r2SCAN+SOC predicts that the ZrTiAg(100) surface (I4mm) (slab thickness = 9.3 Å) has a density of states within about 0.2 eV of the Fermi level of 1.058 states/eV per atom.

DFT (LDA) predicts that a 2D form of HgHI (P1) (1-layer-thick film) has an electron affinity of 4.28 eV.

r2SCAN+SOC predicts that the V11Ir(001) surface (Immm) (slab thickness = 6.2 Å) has a density of states within about 0.2 eV of the Fermi level of 1.362 states/eV per atom.

HSEsol+SOC gives the (010) surface of CdS (Pmmn) (12.7 Å film) an electron affinity of 4.16 eV. In experiments on CdS (P63mc), the electron affinity is 4.5 eV.

rev-vdW-DF2 gives a 2D form of ZnB2C8N8 (zinc tetracyanoborate) (P-3m1) (1-layer-thick film) an ionization energy of 9.87 eV.

DFT-PBEsol gives the neutral carbon interstitial in Zr3Co2Cu3 (P31m) (24-atom cell, μ_i = μ_i(pure element)) a formation energy of 0.30 eV.

MACE-MPA-0 (machine-learned potential) predicts that the (11-20) face of CrB2 (chromium diboride) (R-3m) (slab thickness = 4.3 Å) has a surface energy of 2.95 J/m2.

optB88-vdW gives a fluorine-on-carbon substitution in NaCl-type hafnium carbide (1/16 substitution) a density of states within about 0.4 eV of the Fermi level of 0.190 states/eV per atom.

hybrid DFT (HSE06) predicts that MgCu3S2Te2 (C2) has a density of states within about 0.4 eV of the Fermi level of 0.433 states/eV per atom.

DFT-PBEsol gives Ir substituting for Ta in wolframite-type ScTaO4 (P2/c) (12.5% Ir) a net spin moment of the cell of 2 μB and a largest spin moment on one atom of 0.865 μB.

hybrid DFT (HSE06) predicts that RhCo3 (P63/mmc) (remark: doubtful: the cells may be in different spin or electronic states, so their differences needn't come from the stated change) has a net magnetic moment of 1.70 μB/atom.

hybrid DFT (HSE06) predicts that the (001) surface of Ti5In6 (Immm) (6.6 Å film) has a calculated band gap of 0.00 eV.

DFT (r2SCAN) gives NbV4W5 (P4/mmm) a volume of 14.9 Å³/atom.

HISS predicts that the NaVF4(001) surface (P21/c) (slab thickness = 7.3 Å) has an ionization energy of 7.54 eV.

DFT (r2SCAN) gives orthorhombic Cu2GeSe3 (Imm2) a volume of 21.6 Å³/atom. Measurements on Cu2GeSe3 (Cc) find a volume of 21.48 Å³/atom (293 K, diffraction).

r2SCAN-L predicts that Au4InSb3O8 (R-3m) (remark: doubtful: it includes the strain energy of another functional's geometry) has an energy of mixing from AuInO2 and AuSbO2 in the R-3m structure of -12.74 meV/atom.